Computed values

tetragonal ordered Cs0.75Na0.25Au [#123] / DFT-r2SCAN / net magnetic moment μ: 0.00 μ_B/atom
monoclinic Bi1 Br1 Hg1 S2 [#12] / DFT-r2SCAN / crystallographic density D_x: 6.99 g/cc / formation energy ΔE_cp relative to the most competing phases: 36 meV/atom / crystal binding energy relative to isolated atoms: 2.44 eV/atom
alpha-Bi2Se3 / DFT-HSE06 / calculated bandgap energy: 0.82 eV; vs experiment: band gap = 0.28 eV (tetradymite type)
rhombohedral Li1 O3 Sb1 [#148] / evGW0 from PBE / smallest direct gap from eigenvalue self-consistent GW0: 5.60 eV
triclinic Ag1 O3 Ra2 [#2] / DFT-r2SCAN / crystallographic density D_x: 8.33 g/cc / formation energy ΔE_cp relative to the most competing phases: 125 meV/atom / crystal binding energy relative to isolated atoms: 4.17 eV/atom
monoclinic Cl6 Cs3 Lu1 [#14] / DFT-HSE06 / E_f: -2.31 eV/atom
Cs2CdS2 [Ibam], start: r²SCAN / G0W0 from r2SCAN / smallest vertical quasi-particle gap at the G₀W₀ level with an r²SCAN reference: 4.00 eV / offset of the smallest direct gap above the band gap in G0W0 starting from r2SCAN: 0.04 eV
hexagonal C1 Fe1 N2 [#194] / DFT-PBE / average volume per atom: 10.2 Å³/atom; vs experiment: volume = 10.87 Å³/atom (293 K, diffraction)
Mn2ScO5(OH) [Cm] / DFT-r2SCAN / net magnetic moment μ: 0.00 μ_B/atom
hexagonal Au1 Ge1 Yb1 [#194] / DFT-r2SCAN / E_f: -0.79 eV/atom
orthorhombic Ge4 La3 Rh4 [#71] / DFT-r2SCAN / crystallographic density D_x: 8.24 g/cc / formation energy ΔE_cp relative to the most competing phases: -24 meV/atom / crystal binding energy relative to isolated atoms: 5.45 eV/atom / N(E_F): 0.48 per eV per atom; vs experiment: density = 8.32 g/cm³ (U3Ni4Si4 type)
tetragonal Co1 Mn2 [#139] / DFT-r2SCAN / E_f: -0.23 eV/atom
orthorhombic Li2 Mg1 O4 Ti1 [#44] / r2SCAN+U / crystallographic density D_x: 3.50 g/cc
Li5Tl3Br12 [P-1] / r2SCAN+rVV10 / E_f: -1.18 eV/atom
orthorhombic Al1 F6 Na1 V1 [#74] / DFT-r2SCAN / crystallographic density D_x: 2.84 g/cc / formation energy ΔE_cp relative to the most competing phases: 36 meV/atom / crystal binding energy relative to isolated atoms: 5.01 eV/atom
double perovskite Dy2CoTiO6 / DFT-r2SCAN (remark: 4f moments left out) / largest local moment: 2.54 μ_B / magnetisation μ_0M: 0.00 T / min(E_non-FM) − E_FM: -10 meV per magnetic atom
tetragonal Ge2 N4 Sn1 [#82] / DFT-HSE06 / calculated bandgap energy: 2.49 eV
rhombohedral Ag2 C2 Ca1 O6 [#148] / DFT-HSE06 / calculated direct band gap: 3.79 eV
orthorhombic Cu1 Pd2 Sn1 [#51] / DFT-r2SCAN / E_f: -0.32 eV/atom
Tl2BeBr4 [P42/mcm] / DFT-r2SCAN / crystallographic density D_x: 5.63 g/cc / formation energy ΔE_cp relative to the most competing phases: 43 meV/atom / crystal binding energy relative to isolated atoms: 2.95 eV/atom
CaGaSiN3 [Cc] / an optimally tuned hybrid (PBE-based, with a spin-orbit correction) / calculated E_g,dir − E_g,fund (OT hybrid functional): 0.12 eV
trigonal Na2 Nb3 Tc3 Te6 [#144] / DFT-HSE06 / calculated direct band gap: 0.27 eV
cubic Fe2 O4 Sr1 [#216] / r2SCAN+U / crystallographic density D_x: 2.98 g/cc / formation energy ΔE_cp relative to the most competing phases: 448 meV/atom
cubic Br3 Cs1 V1 [#221] / r2SCAN+rVV10 / calculated direct band gap: 2.02 eV
tetradymite (Bi2Te2S) [R-3m] / rev-vdW-DF2 / average volume per atom: 32.0 Å³/atom; vs experiment: volume = 32.29 Å³/atom (diffraction)
tetragonal Ag1 Cu1 Se4 V2 [#82] / r2SCAN+rVV10 / largest local moment: 1.87 μ_B / magnetisation μ_0M: 0.25 T / min(E_non-FM) − E_FM: 36 meV per magnetic atom
orthorhombic Li1 N1 [#71] / DFT-r2SCAN / net magnetic moment μ: 0.00 μ_B/atom
cubic Gd1 Ni1 [#221] / DFT-PBE / net magnetic moment μ: 0.00 μ_B/atom; vs experiment: Gd1 Ni1 (orthorhombic CrB type, Cmcm): saturation moment per atom = 3.6 μB (earlier magnetization measurement)
rhombohedral Au1 Cr1 S2 [#166] / DFT-r2SCAN / largest local moment: 2.74 μ_B / magnetisation μ_0M: 0.00 T / min(E_non-FM) − E_FM: -5 meV per magnetic atom
rhombohedral Cr2 Cs3 I9 [#160] / DFT-PBE / largest local moment: 2.95 μ_B / magnetisation μ_0M: 0.00 T / min(E_non-FM) − E_FM: -2 meV per magnetic atom
Rb2Al2Se3S [P1] / r2SCAN+rVV10 / crystallographic density D_x: 3.42 g/cc / formation energy ΔE_cp relative to the most competing phases: 25 meV/atom / crystal binding energy relative to isolated atoms: 3.92 eV/atom
trigonal Cl6 Mg1 Ni1 Tl2 [#164] / r2SCAN+rVV10 / crystallographic density D_x: 4.89 g/cc / formation energy ΔE_cp relative to the most competing phases: 11 meV/atom / crystal binding energy relative to isolated atoms: 3.43 eV/atom